Computed values

r²SCAN predicts that Zr3MoN5 (P-1) has a calculated bandgap energy of 0.00 eV. DD-r2SCANH gives Al3VO7 (R3) a calculated bandgap energy of 4.80 eV. r²SCAN predicts that trigonal Sr3Al3TaSi2O14 (P321) has a calculated bandgap energy of 5.28 eV. HSE gives trigonal Rb3LuNb2O8 (P-3m1) a calculated bandgap energy of 6.01 eV. r²SCAN predicts that LiCo3C (Pm-3m) has a calculated bandgap energy of 0.00 eV. r²SCAN predicts that orthorhombic Nb4Ge3 (Pnma) has a calculated bandgap energy of 0.00 eV. r²SCAN gives B20-type MnGe a calculated bandgap energy of 0.00 eV. Experimentally, it has a band gap of 0 eV (a metal, no gap). HSE gives MnAlSi (Pnma) a calculated bandgap energy of 1.93 eV. DD-r2SCANH with spin-orbit coupling predicts that Rb12GaGe4NbS18 (Cm) has a calculated bandgap energy of 2.57 eV. r²SCAN gives tetragonal BaTi4Cu2 (P4/nmm) a calculated bandgap energy of 0.00 eV. HSE gives trigonal MnInGaAlO6 (P31m) a calculated bandgap energy of 1.89 eV. r²SCAN predicts that cubic PdTiF6 (Fm-3m) has a calculated bandgap energy of 2.56 eV. r2SCAN+rVV10 predicts that triclinic Y2FeS5 (P1) has a calculated bandgap energy of 0.00 eV. r2SCAN+rVV10 predicts that trigonal Mn3Se2S (P-3m1) has a calculated bandgap energy of 1.44 eV. HSE predicts that monoclinic Mo5O14Cl2 (Cm) has a calculated bandgap energy of 2.73 eV. r²SCAN predicts that triclinic SrCuSb2O5 (P-1) has a calculated bandgap energy of 1.79 eV. HSE gives triclinic (CH3Cl)2(Cl2) (P-1) a calculated bandgap energy of 4.27 eV. r²SCAN gives HfVZn2 (P3m1) a calculated bandgap energy of 0.00 eV. r²SCAN predicts that cubic Li2O (Fm-3m) has a calculated bandgap energy of 5.75 eV. As measured, it has a band gap of 8.0 eV. r2SCAN+rVV10 gives monoclinic Co2FeRuS5 (Cm) a calculated bandgap energy of 0.00 eV. HSE predicts that orthorhombic K2O (Fddd) has a calculated bandgap energy of 3.00 eV. HSE predicts that cubic Zn2Co3IrS8 (P-43m) has a calculated bandgap energy of 1.70 eV. r²SCAN gives tetragonal Ti2CoPd5 (I4/mmm) a calculated bandgap energy of 0.00 eV. HSE gives orthorhombic CdFe2Te4 (Pmn21) a calculated bandgap energy of 1.19 eV.